Simulation summary

vdW-DF-C09 run on ordered AlP0.5As0.5 (11-20) (P3m1), 7.9 Å thin film (remark: doubtful: it includes the strain energy of another functional's geometry) finished: E_surf = 0.97 J/m^2
PBEsol run on InLiO (P4/mmm) finished: N(E) within ~0.4 eV of EF = 0.162 states/eV per atom
PBE run on orthorhombic NiGe finished: N(E) within ~0.2 eV of EF = 0.272 states/eV per atom
HSE06@PBE run on β-H2CdO2, +1% biaxial strain in the (0001) plane, indexed on the ordered cell finished: calculated width of the largest electronic gap close to EF = 3.172 eV, calculated E_gap (HOMO-LUMO) = 3.172 eV; vs observed: H2CdO2 (P-3m1): band gap = 4.45 eV (nanostructure, 40 nm, optical absorption)
PBE run on Al4PAs3 (Cm), (010) surface, 10.0 Å film finished: valence band maximum below the vacuum level = 5.40 eV
PW91 run on RuRh (11-20) (R-3m), 6.7 Å thin film finished: N(E) within ~0.2 eV of EF = 1.508 states/eV per atom
PBEsol run on In4AlP4Sb (100) (I-4), 9.3 Å thin film finished: E_surf = 0.81 J/m^2
PBE run on RuCu2 (001) (I4/mmm), 5.8 Å thin film finished: work function = 4.65 eV
PBE run on MoGeSi (I4mm), (110) surface, 9.1 Å film (remark: doubtful: it includes the strain energy of another functional's geometry) finished: E_surf = 1.90 J/m^2
r2SCAN run on Zr2O2TeS (P2_1) finished: hole effective mass (harmonic mean over directions) = 0.661 m0, VRH shear modulus G = 46.05 GPa, Young's modulus (Voigt–Reuss–Hill average) = 122.8 GPa, Γ-point frequency of the computational cell's topmost phonon branch = 506.4 cm^-1, mixing energy relative to ZrOS and ZrOTe in the P213 structure = 33.97 meV per atom, polycrystalline Poisson's ratio ν (Hill average) = 0.333
r2SCAN run on SnS (Pnma), (010) surface, 8.0 Å film (remark: doubtful: it includes the strain energy of another functional's geometry) finished: E_surf = 0.35 J/m^2
r2SCAN run on SrCu2As2 (101) (I4/mmm), 7.7 Å thin film finished: work function = 4.79 eV